First-principles data

tetragonal Co1 Mn6 Ru1 (space group P4/mmm, no. 123) was studied in r²SCAN, where its highest magnetic moment on any atom equals 3.64 Bohr magnetons, its magnetization equals 0.97 T and its absolute value of the spin polarization at EF equals 24 %.
Measurements on CaFe4Al8 (I4/mmm) find an ordered moment of 0.714 μB (for Fe, 4 K, neutron powder diffraction). Within r²SCAN, CaFe4Al8 (space group I4/mmm) is found to have a highest magnetic moment on any atom of 2.12 Bohr magnetons, a magnetization of 0.476 T, an absolute value of the spin polarization at EF of 35 % and a ferromagnetic stabilization energy relative to the lowest competing magnetic order of 26 meV per magnetic atom.
BaUS3 (space group Pnma) was studied in r²SCAN, where its highest magnetic moment on any atom equals 1.90 Bohr magnetons, its magnetization equals 0.16 T and its ferromagnetic stabilization energy relative to the lowest competing magnetic order equals 11 meV per magnetic atom.
Within r2SCANh, MgNi4O8 (space group R-3m) is found to have a highest magnetic moment on any atom of 1.70 Bohr magnetons, a magnetization of 0.00 T and a ferromagnetic stabilization energy relative to the lowest competing magnetic order of -6 meV per magnetic atom.